Computed values

r²SCAN run on tetragonal TiSi₃C₄ in P4̄m2 finished: lowest zone-center optical phonon frequency (negative if imaginary) = 188.8 cm-1, average lattice thermal conductivity at room temperature = 133.0 W m-1 K-1, κL,c(300 K) = 68.69 W m-1 K-1
HSE06+D3(BJ) run on trigonal InGeS₃ in P3̄1m finished: electron effective mass = 0.20 m_e
MS-PBEl run on YZr2Au in P4mm finished: ΔEf = -0.37 eV atom⁻¹
PET-MAD-S 1.6+D3(BJ) (machine-learned potential) run on 3R-copper indium oxide, +0.5% [0001] uniaxial strain finished: V/N = 13.5 A^3/atom [lab value: unstrained CuInO2 (R-3m): volume = 13.60 Å³/atom (diffraction)]
MVS run on monoclinic Al₃GaN₃As in Cm, under 6 GPa finished: near-Fermi-level density of states (DOS, window half-width ≈ 0.2 eV) = 0.043 states/eV per atom
rVV10 run on trigonal PtTiS₄ in P3̄m1, in the TiPtSe₄ lattice finished: lowest zone-center optical phonon frequency (negative if imaginary) = -105.7 cm-1
optB88-vdW run on monoclinic InPdPt in C2/m finished: calculated electronic band gap = 0.00 eV
LDA+U run on trigonal CoBaSiO₆ in P312 (remark: not the ground state) finished: total magnetic moment per atom = 0.33 μB per atom
vdW-DF2 run on tetragonal Cd₃ZnBa in I4mm finished: lowest zone-center optical phonon frequency (negative if imaginary) = 61.25 cm-1
GGA-PBEsol run on orthorhombic NbAg₃Se₂Te₂ in Cmm2 (remark: without LO-TO splitting) finished: highest optical phonon frequency at Γ = 283 cm-1
r²SCAN run on cubic IrRbCs₂Cl₆ in Fm3̄m finished: electron effective mass = 0.82 m_e
r²SCAN run on tetragonal Sn₂NiBaGe in I4mm finished: ρ_calc = 7.085 g/cm³, average nearest-neighbor distance = 2.679 angstrom, a = 4.708 angstrom, unit cell dimension c = 10.70 angstrom, mean distance d_avg of the 17 nearest atoms from the Ba site = 3.571 angstrom
r²SCAN run on tetragonal Mo₂YLaB₂N₂ in P4mm finished: phonon resistivity ρph perpendicular to c at room temperature = 11.52 uOhm cm, 300 K lattice-scattering resistivity along c = 36.88 uOhm cm, total EPC strength λ = 0.291, mean free path of electrons at room temperature = 13.55 nm
r2SCAN+SOC run on Al3Pt in Pm-3m finished: near-Fermi-level density of states (DOS, window half-width ≈ 0.2 eV) = 0.413 states/eV per atom
GGA-PBEsol run on PbHfO3 in R3m finished: lowest zone-center optical phonon frequency (negative if imaginary) = 69.84 cm-1
GGA-PBEsol run on tetragonal Ga₂SrBa in P4/mmm finished: bulk resistivity × MFP, directional mean = 16.57 10⁻¹⁶ Ω m², (ρλ)_ab = 13.44 10⁻¹⁶ Ω m², ρ0λ along c = 31.03 10⁻¹⁶ Ω m², isotropic Poisson ratio (VRH) = 0.235, longitudinal wave speed cL in a polycrystal = 3.377 km s⁻¹, polycrystalline shear wave velocity = 1.988 km s⁻¹